Calculated properties

At the HSE06 level, the palladium arsenide PdAs₂ (C2/c) shows a computed minimum direct band gap of 0.943 eV.
According to HSE06, Al₄AsSe₃ (I4/mmm) has a bulk modulus of 78 GPa.
According to GGA-PBEsol, GaAl₂B₂N₅ (Imm2) has a bulk modulus of 249 GPa.
According to GGA-PBEsol, the beryllium zinc sulfide BeZnS₂ (Pmn2₁) has a volume of 16.5 Å³/atom.
At the HSE06 level, MoPt2 (I4/mmm) (on the lattice of TaPt2) shows an electronic density of states near the Fermi level (within about 0.2 eV) of 0.364 states/eV per atom and a mean Fermi speed of 3.240 10⁵ m/s.
At the GGA-PBEsol level, La2ZnSi (Pmc21) shows an electronic density of states near the Fermi level (within about 0.2 eV) of 1.079 states/eV per atom, a Hill shear modulus of 24.13 GPa, a modulus of elasticity (Hill average) of 63.51 GPa, a ν (Hill average) of 0.316, an aggregate compressional wave velocity VP of 3.842 km/s and a shear sound speed (polycrystalline) of 1.992 km/s.
At the mBEEF level, the tantalum phosphide Ta₂P₃ (P6̄m2) shows a volume of 16.6 Å³/atom.
According to PBEsol+SOC, the Zr-Nb-Re compound ZrNbRe₂ (P4/mmm) (shear strain of +3.38% between the [100] and [001] directions) has an electronic density of states near the Fermi level (within about 0.2 eV) of 0.608 states/eV per atom and a mean Fermi speed of 5.097 10⁵ m/s.
According to rigid-ion Morse (force field), two-layer pseudowollastonite (CaSiO₃) (under biaxial strain of +2% in the (001) plane, other dimensions fixed) has an energy difference ΔE with respect to the unstrained lattice of 4.983 meV atom⁻¹ and an average of the two in-plane principal stresses (tension taken as positive) of 2.773 GPa.
According to HSE06, the yttrium zirconium scandium phosphide Y₂ZrScP₂ (Immm) has a Debye characteristic temperature from elastic data of 422.3 K.
According to HSE06, InAl₅N₄Sb₂ (R3) (cell parameters taken from InAl₅N₄As₂) has a computed minimum direct band gap of 1.549 eV.
According to r2SCAN+rVV10, In3Al3As2Sb4 (P3m1) (remark: doubtful: it includes the strain energy of another functional's geometry) has a formation energy per atom of -0.25 eV atom⁻¹.
According to optB88-vdW, PtTe5 (Cmmm) (at 1.5 GPa) (remark: without LO-TO splitting) has a highest-frequency Γ mode without LO–TO splitting of 158 cm-1.
At the MACE-MPA-0 (machine-learned potential) level, the Ti-Fe compound Ti₄Fe (I4/m) shows a lowest zone-centre optic mode frequency (negative when imaginary) of 82.65 cm-1.
According to GGA-PBEsol, the lead cadmium tin telluride Pb₂CdSnTe₄ (P4mm) (-0.8% biaxial strain parallel to (110)) has a computed Eg of 0.00 eV.
At the SevenNet-l3i5 (machine-learned potential) level, the Ru-Cu-Al compound Ru₂CuAl₃ (Cmmm) shows a bulk modulus of 185 GPa.
At the GGA-PBEsol level, ordered In₀.₃₇₅Ga₀.₆₂₅N (P3m1) shows a harmonic average of the effective mass of holes over crystal directions of 0.297 m₀, a Hill shear modulus of 77.11 GPa, a modulus of elasticity (Hill average) of 199.6 GPa, an elastic modulus C11 of 267.7 GPa and an elastic modulus C12 of 108.9 GPa.
According to r²SCAN, the Y-Zn-Al compound Y₂ZnAl (Amm2) has a formation energy per atom of -0.42 eV atom⁻¹.
According to BLYP, Mg2Y2LuIn (P-3m1) (+1.5% biaxial strain in the (0001) plane, other dimensions held) has an electronic density of states near the Fermi level (within about 0.2 eV) of 0.874 states/eV per atom, an energy difference ΔE with respect to the unstrained lattice of 4.329 meV atom⁻¹ and an average of the two in-plane principal stresses (tension taken as positive) of 1.686 GPa.
According to PET-MAD-S 1.6+D3(BJ) (machine-learned potential), KLiSnS2 (C2/m) (at 1 GPa) (remark: without LO-TO splitting) has a highest-frequency Γ mode without LO–TO splitting of 478 cm-1.
According to GGA-PBEsol, the sodium lithium gold iodide NaLi₂AuI₄ (I4̄2m) (cell parameters taken from NaLi₂AgI₄) has a lowest zone-centre optic mode frequency (negative when imaginary) of 18.84 cm-1, an average ε∞ of 3.851, a directionally averaged long-wavelength refractive index of 1.962 and a birefringence n∥ − n⊥ relative to the optic axis of 0.054.
At the PET-OMat-S+D3(BJ) (machine-learned potential) level, the magnesium indium aluminum sulfide Mg₃InAlS₆ (R3m) shows an elastic modulus C44 of 11.18 GPa and a ν (Hill average) of 0.385.
At the PBE0 level, the silver aluminum selenide AgAlSe₂ (P3m1) (remark: without LO-TO splitting) shows a highest-frequency Γ mode without LO–TO splitting of 368 cm-1.
At the PBEsol+U level, paramontroseite VO₂ (Pnma) shows an electronic density of states near the Fermi level (within about 0.4 eV) of 0.123 states/eV per atom, a spin polarization P close to the Fermi level of 99.96 % and a maximum site-projected spin moment of 1.089 μ_B.
According to r²SCAN, the Ta-Rh-Ni compound TaRhNi₄ (F4̄3m) (-1.5% biaxial strain parallel to (001)) has a volume of 11.7 Å³/atom.
According to vdW-DF2, the Pt-Pd-Zn-Ag compound Pt₄Pd₄ZnAg (C2/m) has an electronic density of states near the Fermi level (within about 0.4 eV) of 1.196 states/eV per atom.
At the GGA-PBEsol level, the zinc aluminum telluride ZnAl₂Te₄ (I4̄) (cell parameters taken from CdAl₂Te₄) shows an effective mass of electrons of 0.17 m₀.
At the HSE06 level, the strontium titanium antimonide SrTiSb (I4/mmm) (remark: doubtful: a missing or small moment may come from starting with too little spin, or none) shows an electronic density of states near the Fermi level (within about 0.2 eV) of 0.614 states/eV per atom.
At the HSE06 level, the lithium zinc phosphide LiZnP (Cmc2₁) shows a volume of 15.2 Å³/atom. In the lab, LiZnP (F-43m) shows a volume of 16.08 Å³/atom (diffraction).
According to GGA-PBEsol, the rubidium silver bromide RbAgBr₂ (P4/nmm) has a volume of 32.7 Å³/atom.
At the rev-vdW-DF2 level, Ba10InGa (I4/mmm) shows a volume of 53.2 Å³/atom.
According to HSE06, the Ti-Mo-Pd compound TiMoPd (P4/nmm) has a volume of 15.4 Å³/atom.